DFT results

Within SG4, ScAl3N4 (#215) is found to have a Voigt–Reuss–Hill shear modulus of 78.06 GPa, an aggregate Young's modulus Y (VRH) of 205.4 GPa, an elastic stiffness coefficient c11 of 244.5 GPa, an elastic stiffness coefficient c12 of 156.0 GPa and an elastic stiffness coefficient c44 of 114.1 GPa.

Sn2ZrGe3Se12 (#1) was studied in PBEsol, where its CBM effective mass equals 1.13 m0.

Within r2SCAN, Nb2CoCu (#139) (+1.5% uniaxial strain along [110]) is found to have a cell volume per atom of 14.5 A^3/atom.

Within r2SCAN, Zn2Co2CuO5 (#38) is found to have a formation energy per atom of -0.90 eV/atom.

Within G0W0+BSE, AsCl3 (R-3) (at 6 GPa) is found to have a BSE refractive index at 589 nm of 2.309.

Within r2SCAN, Hf4CoGa (P4/mcc) is found to have a mass density of 12.41 g cm⁻³, an average nearest-neighbor distance ⟨d_NN⟩ of 2.669 Å, a length of lattice vector a of 6.477 Å, a lattice constant c of 5.375 Å and an average distance from the Co site to its 10 nearest neighbors of 2.670 Å.

Within r2SCAN, Ni3CuAl6 (#156) (+1.5% shear strain between [1-100] and [0001]) is found to have an average nearest-neighbor distance ⟨d_NN⟩ of 2.408 Å, a shortest Cu–X distance (X in the first shell) of 2.478 Å and a longest Cu bond length in the first coordination shell of 2.735 Å.

NiTl2F6 (#164) was studied in PBEsol, where its elastic stiffness coefficient c33 equals 39.05 GPa and its elastic stiffness coefficient c44 equals 6.54 GPa.

La4AlSiNO8 (#14) was studied in HSE06 (remark: without LO-TO splitting), where its highest Γ-point phonon frequency equals 1065 cm^-1.

BaSc2Te4O12 (#2) (-1.2% uniaxial strain along [100]) was studied in mBEEF, where its lowest photon energy hν with α ≥ 10 μm⁻¹ equals 4.259 eV, its reflectivity R(λ = 589 nm) equals 11.48 %, its refractive index at 589 nm equals 2.025, its 589 nm extinction coefficient equals 0.000, its refractive index at 193 nm equals 2.232 and its 193 nm extinction coefficient equals 1.216.

Within r2SCAN, ScGa2AlN4 (#6) (at 2 GPa) (remark: doubtful) is found to have a hole effective mass m_h* harmonically averaged over directions of 0.661 m0.

AlGa4NP4 (#160) was studied in AM05, where its calculated lowest direct bandgap equals 0.152 eV.

Ir2Bi5O12 (#12) was studied in r2SCAN, where its D(E) averaged from about 0.4 eV below to about 0.4 eV above E_F equals 0.296 states/eV per atom.

Within BEEF-vdW, NbAu3Zn2 (#123) is found to have a D(E) averaged from about 0.2 eV below to about 0.2 eV above E_F of 0.428 states/eV per atom.

Within PET-OMat-S+D3(BJ) (machine-learned potential), LiCd2GaSe3S (#9) is found to have a cell volume per atom of 24.7 A^3/atom.

Ba2AlAgO4 (#123) was studied in r2SCAN, where its formation energy per atom equals -2.53 eV/atom.

LaNiAs2 (#129) was studied in SCAN+rVV10, where its calculated bandgap energy equals 0.00 eV.

Within PBEsol, TiAlTa2O8 (#82) is found to have a net spin moment of 0.08 Bohr magnetons per atom.

Within TM, Ti2CrCoPt2Al2 (P-4m2) (remark: doubtful) is found to have a D(E) averaged from about 0.4 eV below to about 0.4 eV above E_F of 0.450 states/eV per atom, a spin polarization near E_F of 51.28 % and a largest local magnetic moment (spin contribution) of 1.333 μ_B.

Within GW (G0W0 from HSE06), Ag3AsO4 (R3c) (+1% uniaxial strain along [11-20], other dimensions held) is found to have a calculated bandgap energy of 1.83 eV. In the lab, unstrained Ag3AsO4 (P-43n) shows a band gap of 1.6 eV (powder).

Within r2SCAN, Ba4Bi2S (#139) (at 4.5 GPa) is found to have a CBM effective mass of 0.38 m0.

CsIO3 (R3m) (-1.6% biaxial strain in the (0001) plane) was studied in r2SCAN, where its cell volume per atom equals 20.0 A^3/atom. In experiments on unstrained CsIO3 (R3m), the volume is 20.37 Å³/atom (296 K, diffraction).

Within HISS+SOC, AgAu2In (#36) is found to have a cell volume per atom of 18.5 A^3/atom.

Within r2SCAN, Sr3Pb3N2Bi2 (#164) (at 3 GPa) is found to have a length of lattice vector a of 6.998 Å, a lattice constant c of 12.40 Å, a mass density of 8.402 g cm⁻³, an average nearest-neighbor distance ⟨d_NN⟩ of 2.657 Å, a shortest Sr–X distance (X in the first shell) of 2.491 Å and a longest Sr bond length in the first coordination shell of 2.543 Å.